First-principles data

## Zn3Hg2MgCaS7 (space group Cm), pressurized to 0.5 GPa
HSE results
theoretical band-gap energy: 2.42 eV

## LaLi2Si2 (space group P4/mmm)
AM05 results
formation energy per atom: -0.42 eV per atom

## MnLi2Cl4 (space group I-42m), +0.8% (001) biaxial strain
PBEsol+DMFT results
largest screened d-shell local moment in the paramagnetic phase: 4.840 Bohr magnetons
max. instantaneous d moment: 4.856 Bohr magnetons

## Ge7Si2C3 (space group P3m1)
r²SCAN results
length of lattice vector a: 3.556 Å
lattice constant c: 18.00 Å
volumetric mass density: 5.058 g/cm3
⟨dNN⟩: 2.109 Å

## Ga5Mn2 (space group P4/mbm), pressurized to 3 GPa
GGA-PBEsol results
DOS within ~0.4 eV of EF: 0.455 states/eV per atom
spin polarization P close to the Fermi level: -22.12 %
maximum site-projected spin moment: 1.997 Bohr magnetons
experiment: Ga5Mn2 (P4/mbm) at ambient pressure: ordered moment 1.777 μB (for Mn, neutron diffraction)

## Sc2In2As3F3 (space group C2)
GGA-PBEsol results
remark: doubtful: the gap is so narrow that the bands may be inverted
hole conductivity effective mass (directional harmonic mean): 1.103 m0

## C5FeO5 (space group C2/c), at 8 GPa
mBJ results
electron effective mass m*: 3.11 m0

## IrRu2Ti3 (space group I4/mmm), -1.2% (001) biaxial strain
GGA-PBEsol results
theoretical band-gap energy: 0.00 eV

## NiFe2Mn3 (space group P3m1)
DFT-LDA results
magnetic moment: 2.10 Bohr magnetons per atom

## B6P5Sb (space group Cm)
HSE results
theoretical band-gap energy: 1.11 eV

## HgHO (space group C2/m)
r²SCAN+D3(BJ) results
cell volume per atom: 16.2 A^3/atom

## Al4TeSe2S (space group P3m1)
SevenNet-l3i5+D3(BJ) (machine-learned potential) results
formation energy per atom: -0.59 eV per atom

## RaRbF6 (space group P3)
r²SCAN+SOC results
energy relative to the Pm-3 ordering: -118.5 meV per atom

## Fe2ThSi2 (space group I4/mmm), [100] axis strained uniaxially by -3.6%
optB86b-vdW results
DOS within ~0.2 eV of EF: 0.642 states/eV per atom

## C6H10S2 (space group P21/c), +1.5% biaxial strain in the (001) plane
rVV10 results
remark: doubtful
electron effective mass m*: 0.84 m0

## Sn2BAs (space group Cmcm)
r²SCAN results
theoretical band-gap energy: 0.00 eV

## CaPb4O5 (space group I4/m)
GGA-PBEsol results
hole conductivity effective mass (directional harmonic mean): 0.469 m0
Hill shear modulus: 23.26 GPa
VRH-averaged elastic modulus E: 59.44 GPa
elastic constant C11: 62.89 GPa
elastic constant C12: 15.58 GPa

## Fe4Mn (space group C2/m), +3.6% (001) biaxial strain
GGA-PBEsol results
length of lattice vector a: 11.98 Å
unit-cell parameter b: 4.104 Å
lattice constant c: 2.368 Å
volumetric mass density: 8.050 g/cm3
⟨dNN⟩: 2.368 Å
d_min(Fe–first shell): 2.368 Å

## Sc2Y6CN (space group P4/mmm)
HSE results
theoretical band-gap energy: 0.00 eV

## Ag5F4I (space group I4/m), +2.25% (001) biaxial strain
PET-MAD-S 1.6 (machine-learned potential) results
cell volume per atom: 17.8 A^3/atom

## Pt3Fe (space group P4/mmm)
OFR2 results
remark: not the ground state
formation energy per atom: -0.15 eV per atom
experiment: Pt3Fe (Pm-3m): formation enthalpy -82.78 kJ/mol (high-temperature direct synthesis calorimetry)

## MoNb (space group R-3m)
TPSS results
remark: doubtful: it includes the strain energy of another functional's geometry
energy relative to the Imm2 phase: 382.1 meV per atom

## Pt2Ni3Co3 (space group R3m)
GGA-PBEsol results
formation energy per atom: 0.10 eV per atom

## Mo2MgCaN6 (space group P1), +2% (010) biaxial strain, out-of-plane dimension fixed
GGA-PBEsol results
remark: doubtful: it relaxed to a cell whose proportions differ from the given one's by over 8%
theoretical band-gap energy: 0.38 eV

## Pt3SnTe8 (space group P2/m)
GGA-PBEsol results
remark: doubtful: it relaxed to a cell whose proportions differ from the given one's by over 8%
formation energy per atom: -0.34 eV per atom

## monoclinic manganese metagermanate, ferromagnetic order
GGA-PBEsol results
magnetic moment: 1.00 Bohr magnetons per atom

## Mg2SnSiN4 (space group I-42m), at 3 GPa
EV93 results
hole conductivity effective mass (directional harmonic mean): 1.449 m0

## CaSnO3 (space group R-3)
PET-OMat-S (machine-learned potential) results
cell volume per atom: 13.9 A^3/atom
experiment: volume 13.29 Å³/atom (diffraction)

## MoLa2O6 (space group I-42m), pressurized to 6 GPa
GGA-PBEsol results
median optical transition energy E_med: 7.699 eV

## Ta2Te3 (space group C2/m), [010] axis strained uniaxially by -1.5%
rev-vdW-DF2 results
cell volume per atom: 26.2 A^3/atom
experiment: unstrained Ta2Te3 (C2/m): volume 25.83 Å³/atom (diffraction)

## Mn3Co2PtNi2 (space group Fmmm)
GGA-PBEsol results
remark: doubtful
speed of sound (longitudinal, polycrystalline): 5.931 km/s
transverse wave speed cT in a polycrystalline solid: 3.400 km/s
Debye temperature from elastic constants: 499.5 K

## carbon dioxide (CO2) (space group Pbcn), pressurized to 6 GPa
r²SCAN+D3(BJ) results
electron effective mass m*: 0.93 m0